Calculated properties

At the mBEEF level, rhombohedral MgLa2MoO6 (space group #148) shows a mean atomic volume of 12.6 Å3/atom. According to PET-OMat-S (machine-learned potential), Ir7Sn (space group Fm-3m) (remark: without LO-TO splitting) has a maximum zone-center phonon frequency (no LO-TO splitting) of 213 cm-1. At the PBEsol+SOC level, Pd9NiAg2 (space group P4/mmm) (-2% biaxial strain in the (001) plane) shows a mean density of states in a window of roughly ±0.4 eV centred on EF of 1.254 states/eV per atom and a maximum on-site orbital magnetic moment (absolute value) of 0.087 μ_B. According to mBEEF, monoclinic ordered PbS0.25Se0.5Te0.25 (space group #10) has a computed minimum vertical band gap of 0.575 eV. According to rVV10, monoclinic C16H11BrO (space group #14) (under an applied pressure of 1.5 GPa) has a mean atomic volume of 9.4 Å3/atom. Experimentally, C16H11BrO (P21/c) at ambient pressure has a volume of 10.64 Å³/atom (153 K, diffraction). According to HSE12, tetragonal HfO2 (under uniaxial strain of +0.8% in the [110] direction) has a computed band gap Eg of 6.84 eV. Experiment gives unstrained HfO2 (phase not stated) a band gap of 5.68 eV. At the PBEsol level, rhombohedral ordered IrAsTe0.25S0.75 (space group #146) shows a mean atomic volume of 17.0 Å3/atom. At the PET-OMAD-S (machine-learned potential) level, orthorhombic Sc2AuAg (space group #51) shows a mean atomic volume of 19.5 Å3/atom. According to r2SCAN, orthorhombic MoAsP (space group #29) (+2% biaxial strain parallel to (001)) has a mean density of states in a window of roughly ±0.4 eV centred on EF of 0.246 states/eV per atom, an elastic strain energy of 12.76 meV atom⁻¹ and an average in-plane stress (tensile positive) of 6.234 GPa. According to r2SCAN, hexagonal La2Se2HF (space group #187) has a bulk modulus B0 of 80 GPa. According to HSE06, SnPtO4 (space group Cmmm) has a formation energy of -1.08 eV/atom. At the PBEsol+DMFT level, cubic RhFe7 (space group #225) shows a largest local d moment surviving at long times in the paramagnet of 2.034 μ_B, a maximum instantaneous local moment of a d shell of 2.531 μ_B and a mass enhancement factor of 4.518.